Ti2MoAl5 (P4/mmm), Hf substituting for Ti (site 2 of 2), 1 in 8 by r2SCAN -> density of states within about 0.4 eV of the Fermi energy 0.610 states/eV per atom
CrPt2 (Fmmm), neutral B(i) defect, cell size N_atoms = 36 by r2SCAN+rVV10 -> density of states within about 0.4 eV of the Fermi energy 0.666 states/eV per atom, total magnetic moment per cell 0.099 μB, largest local magnetic moment (spin contribution) 2.939 μB
TlTaF6 (Fm-3m), Hf(Ta) defect, substituted fraction x = 1/4 by PBEsol -> calculated largest spacing between adjacent energy levels near the Fermi level 3.988 eV, calculated gap between the highest occupied and lowest unoccupied levels 0.000 eV
AuAg4, (110) thin film, film thickness ~9 Å, {210}-oriented with respect to the parent cubic axes by HSEsol -> WF 4.21 eV
LaNb2O6 (C2/m) by SevenNet-0 (machine-learned potential) -> average volume per atom 14.9 Å³ per atom
NbMo5 (C2/m), Ta(Nb) defect, substituted fraction x = 1/6 by r2SCAN+SOC -> density of states within about 0.4 eV of the Fermi energy 0.537 states/eV per atom
LaMnSi (P4/nmm) by rev-vdW-DF2 -> density of states within about 0.2 eV of the Fermi energy 0.814 states/eV per atom, spin polarisation near the Fermi level -62.01 %, largest local magnetic moment (spin contribution) 1.805 μB [experiment: ordered moment 3.27 μB (powder, for Mn, 1.4 K, neutron diffraction)]
ordered PbSe0.4Te0.6 (Immm) by HISS -> calculated direct band gap 1.042 eV
LaPt2Zn4 (P4_2/mnm) by PBEsol -> lowest q = 0 optical phonon frequency ν_opt (minus sign if imaginary) 53.00 1/cm
GaMgBi2 (P4/mmm) by PBEsol -> calculated Eg 0.00 eV
Ag4Cu (0001) (R-3m), 11.4 Å thick by PBEsol -> surface formation energy 0.97 J/m²
Mg3CdZn2Se6 (Cm), neutral V(Mg) defect (site 2 of 3), cell size N_atoms = 36 by PBEsol0 -> calculated largest spacing between adjacent energy levels near the Fermi level 1.740 eV, largest local magnetic moment (spin contribution) 0.281 μB
Fe2Co3Pd3 (P3m1), Li(Pd) defect (next to 6 Co and 6 Pd), doped with 8.33% lithium by r2SCAN -> density of states within about 0.4 eV of the Fermi energy 0.666 states/eV per atom, spin polarisation near the Fermi level -57.08 %, total magnetic moment per cell 48.45 μB, largest local magnetic moment (spin contribution) 3.041 μB
SrAl2 (P6/mmm), (11-20) surface, 9.3 Å film by LDA -> WF 3.83 eV
W2SeTe3 (Pm) by r2SCAN+D3(BJ) -> average interlayer spacing 7.069 angstrom
CuAuSn (I4/mmm), Li(Cu) defect, substituted fraction x = 1/10 by r2SCAN -> lattice parameter a 4.116 angstrom, c-axis length 12.83 angstrom, avg. dopant–NN distance (12 neighbors) 2.815 angstrom, volume change per atom 0.162 %
Ba2Rh (11-20) (P-3m1), 8.8 Å thick by HSE06 -> calculated Eg 0.00 eV
Zn3SSe2 (Cc), (010) surface, 17.6 Å film by LDA -> ionization potential 5.96 eV
MgLa4Cu (101) (P4/mmm), 10.6 Å thick by r2SCAN+SOC -> WF 2.81 eV
HfZrSSe3 (Cm) by PET-OMat-S+D3(BJ) (machine-learned potential) -> average volume per atom 23.7 Å³ per atom
Cd3SSe2 (010) (Cc), 12.7 Å thick by HSE06 -> electron affinity (EA) 4.21 eV
SrIrIn2Ga2 (Pmma) by SOGGA -> density of states within about 0.4 eV of the Fermi energy 0.295 states/eV per atom
Ta3W2Mo3 (R-3m), neutral Ta vacancy, 32-atom cell by r2SCAN+SOC -> density of states within about 0.4 eV of the Fermi energy 0.642 states/eV per atom
ZnGa6SnN8 (Pm), neutral Ga(i) defect, cell size N_atoms = 32 by HSE06 -> calculated largest spacing between adjacent energy levels near the Fermi level 0.812 eV, calculated gap between the highest occupied and lowest unoccupied levels 0.000 eV
In3Al5P6As2 (Pm), Pb(In) defect (site 2 of 3), substituted fraction x = 1/6 by r2SCAN+rVV10 (remark: doubtful: it includes the strain energy of another functional's geometry) -> ΔE_sub 1.80 eV
Ti2MoCr3 (P4/mmm) by BEEF-vdW -> average volume per atom 13.8 Å³ per atom
Au2AgInSb (P3m1), neutral Ag(Sb) defect, cell size N_atoms = 30 by r2SCAN -> average nearest-neighbor outward relaxation at the defect site -0.009 angstrom, maximum atomic displacement in the host lattice 0.149 angstrom
Ti3InAl2 (P4/mmm), Nb substituting for Ti (next to 8 Al and 4 Ti), 1 in 12 by r2SCAN -> lattice parameter a 2.881 angstrom, c-axis length 12.32 angstrom, avg. dopant–NN distance (12 neighbors) 2.856 angstrom, volume change per atom 0.217 %
NbW4S10 (Cm), two-dimensional (2D) nanosheet, thickness 1 layer by r2SCAN+D3(BJ) -> ⟨dNN⟩ 2.408 angstrom, distance between the outermost atomic planes 3.127 angstrom, lattice parameter a 3.211 angstrom, lattice constant b 27.85 angstrom
TiVSnS6 (R3), two-dimensional (2D) nanosheet, thickness 1 layer by rev-vdW-DF2 (remark: doubtful) -> WF 5.97 eV
CoNiAs (F-43m) by WC -> density of states within about 0.2 eV of the Fermi energy 0.803 states/eV per atom, average electron speed at the Fermi level 3.094 10⁵ m/s
CaRu2SiP (Fmm2) by PBEsol+DMFT -> calculated Eg 0.00 eV